First-principles data

At the HSE06@PBE level, a sheet of InGaS2 (on the lattice of InGaSe2) shows a calculated band gap of 2.00 eV.

At the PBE level, CuAu-ordered AlGaAs2 [P-4m2] shows a lowest optical phonon at the zone centre (negative if imaginary) of 86.28 cm⁻¹.

At the MACE-MPA-0 (machine-learned potential) level, Ni<sub>2</sub>AuGe [Fm-3m] (remark: without LO-TO splitting) shows a highest zone-center phonon of 166 cm-1.

According to SevenNet-0 (machine-learned potential), FePtPdNi [Pmmm] (-3.6% biaxial strain in the (010) plane) has a volume of 13.2 Å³/atom.

According to HSE06, an isolated sheet of CdBi<sub>2</sub>Te<sub>4</sub> has a calculated smallest direct gap of 1.569 eV.

At the rev-vdW-DF2 level, 2H-germanium (+3.6% biaxial strain in the (0001) plane) shows a lowest optical phonon at the zone centre (negative if imaginary) of 46.26 cm⁻¹.

At the r2SCAN level, dimagnesium silicate [P-3m1] (started as P-3m1) shows a formation energy of -3.06 eV/atom. When Mg2SiO4 (Pnma) is measured, the formation enthalpy is -2174 kJ/mol (298 K).

According to GLLB-SC, Bi<sub>3</sub>SbSTe<sub>5</sub> [P1] has a hole mass (harmonic mean over directions) of 0.157 m_e.

According to r2SCAN, cotunnite (plumbous chloride) [Pnma] (+2.25% biaxial strain in the (010) plane, other dimensions held) has a mean distance to the nearest neighbour of 2.839 Å, a shortest distance from Cl to its first shell of neighbours of 2.807 Å and a longest distance from Cl to its first shell of neighbours of 3.242 Å.

According to HSEsol, KLaHfPbO<sub>6</sub> [F-43m] has a calculated band gap of 4.34 eV.

According to r2SCAN, monoclinic zirconium(IV) oxide [P2<sub>1</sub>/c] (+2% uniaxial strain along [010]) has a calculated smallest direct gap of 4.239 eV. In experiments on unstrained ZrO2 (monoclinic, P21/c), the smallest direct gap is 5.3 eV (electron energy loss spectroscopy).

According to PBEsol, CuPt-ordered In<sub>2</sub>AsSb [R3m] (+1.5% biaxial strain in the (10-10) plane, other dimensions held) has a mean distance to the nearest neighbour of 2.710 Å, a shortest distance from Sb to its first shell of neighbours of 2.795 Å and a longest distance from Sb to its first shell of neighbours of 2.859 Å.